First-principles data

Formula & Space group & System & Theory & Remark & Result & measured \\
\hline
alpha-caesium perrhenate & - & (001) slab & r2SCAN & perhaps lowered by a distortion & specific surface energy 0.15 J m-2 & - \\
Ag$_{2}$CuPS$_{4}$ & #31 & (110) slab & r2SCAN & - & valence band maximum below the vacuum level 5.39 eV & - \\
neodymium tantalum oxide NdTa$_{3}$O$_{9}$ & #11 & - & r2SCAN & - & mean atomic volume 12.9 Å^3/atom & volume = 12.79 Å³/atom (diffraction) \\
Cu$_{2}$MgGeO$_{4}$ & #31 & spin-unpolarized & r2SCAN+U & - & mean atomic volume 11.8 Å^3/atom & - \\
SmTiPt6 & P4/mmm & (001) surface & r2SCAN & - & specific surface energy 1.80 J m-2 & - \\
potassium mercury oxide K$_{2}$HgO$_{2}$ & #139 & - & G0W0 from r2SCAN (with r2SCAN's spin-orbit coupling added) & - & calculated lowest direct G₀W₀ quasiparticle gap including SOC 4.50 eV; calculated minimum direct gap minus fundamental gap from G0W0 with spin-orbit coupling 0.32 eV & - \\
lithium scandium telluride LiScTe$_{2}$ & #164 & - & r2SCAN+rVV10 & - & magnetic moment per atom 0.00 μB per atom & - \\
intermetallic Mn$_{3}$Al$_{5}$ & #139 & (114) slab & r2SCAN & - & specific surface energy 1.32 J m-2 & - \\
intermetallic LaPd$_{3}$Pt$_{2}$ & #65 & (130) slab & r2SCAN & - & workfunction 4.32 eV & - \\
ordered BeSn$_{0.5}$Si$_{0.5}$As$_{2}$ & #82 & (100) slab & r2SCAN+rVV10 & - & specific surface energy 1.10 J m-2 & - \\
hafnium(IV) oxide (HfO$_{2}$) & #29 & Li at an interstitial site & r2SCAN, against HSE06's band edges & - & donor CTL below the CB minimum 0.89 eV; acceptor ionization energy 5.39 eV; deepest defect level measured from the nearest band edge 0.89 eV & - \\
zinc indium oxide Zn$_{4}$In$_{2}$O$_{7}$ & #194 & - & r2SCAN & - & mean atomic volume 12.6 Å^3/atom & - \\
intermetallic TiNbIr$_{2}$ & #123 & (311) slab & r2SCAN & - & specific surface energy 2.42 J m-2 & - \\
hexagonal perovskite Ba$_{5}$Nb$_{4}$O$_{15}$ & - & - & G0W0 from r2SCAN & - & calculated fundamental band gap from G₀W₀ 4.51 eV & band gap = 3.85 eV (layered perovskite) \\
Fe7Ni3 & P4/mmm & - & r2SCAN & - & theoretical density 8.21 g/cc; energy above the lowest-energy combination of other phases 36 meV atom⁻¹; energy of cohesion 4.70 eV per atom; total DOS at the Fermi energy 0.71 per eV per atom & - \\
rhombohedral double perovskite Ba$_{2}$BiSbO$_{6}$ & - & - & the study of doping limits (r2SCAN, against HSE06's band edges) & - & upper limit of the Fermi level under n-type doping, measured down from the CBM 0.90 eV; Fermi-level limit for hole doping, measured upward from the top of the valence band 0.17 eV & - \\
La$_{2}$SF$_{4}$ & #166 & - & HSE06 & - & calculated band gap 4.84 eV & - \\
orthorhombic palladium disulfide & - & - & HSE06 & - & calculated band gap 0.86 eV & band gap = 0.7 eV \\
sodium vanadium oxide NaV$_{3}$O$_{7}$ & #5 & - & r2SCAN+U & - & calculated band gap 0.94 eV & - \\
chalcopyrite cadmium tin diarsenide & - & - & r2SCAN+rVV10 & - & minimum swap energy ΔE$_{swap}$ over pairs of unlike atoms 0.77 eV & - \\
intermetallic ZrFe$_{3}$ & #156 & - & r2SCAN & - & weighted surface energy γ̄ (Wulff shape) 2.37 J m-2; percentage of total facet area from the dominant form in the equilibrium morphology 27 %; equilibrium morphology flatness 1; elongation of the equilibrium crystal shape 1; equilibrium crystal shape (ECS) sphericity Ψ 0.98; nanoparticle formation energy (size 5 nm) 0.122 eV per atom & - \\
yttrium scandium vanadium oxide YScV$_{2}$O$_{8}$ & #119 & - & r2SCAN & - & theoretical density 4.02 g/cc; energy above the lowest-energy combination of other phases 17 meV atom⁻¹; energy of cohesion 6.53 eV per atom & - \\
barium zirconium rhenium oxide Ba$_{24}$Zr$_{5}$ReO$_{36}$ & #147 & - & r2SCAN & - & elastic shear modulus 39 GPa; tensile modulus 101 GPa & - \\
intermetallic CuAl$_{5}$ & #123 & (001) slab & r2SCAN+rVV10 & - & specific surface energy 1.26 J m-2 & - \\
Mg2CdTeSe2 & Cmc21 & - & r2SCAN+rVV10 & - & ionisation energy of a hydrogen-like donor 44.4 meV; effective donor Bohr radius a$_{D}$ 20.6 angstrom; static relative permittivity ε$_{r}$ screening a point charge 7.9 & - \\
α-triberyllium dinitride & - & - & r2SCAN+rVV10 & - & mean atomic volume 6.7 Å^3/atom & volume = 6.75 Å³/atom (diffraction) \\
V4GaN2 & Cmcm & neutral N vacancy, N-rich & r2SCAN & - & ΔE$_{f}$ 2.98 eV & - \\
MgZn3Sb3 & R-3 & - & r2SCAN+rVV10 & - & magnetic moment per atom 0.00 μB per atom & - \\
nickel germanide Ni$_{3}$Ge & #194 & - & r2SCAN & - & mean atomic volume 11.0 Å^3/atom & - \\
inverse perovskite Ba$_{3}$PbO & - & - & r2SCAN & - & calculated band gap 0.00 eV & - \\
calcium gallium arsenide Ca$_{3}$GaAs$_{3}$ & #62 & (100) slab & r2SCAN+rVV10 & - & valence band maximum below the vacuum level 3.45 eV & - \\
intermetallic Li$_{3}$MgPd$_{2}$ & #25 & - & r2SCAN+rVV10 & - & E$_{form}$ -0.36 eV per atom & - \\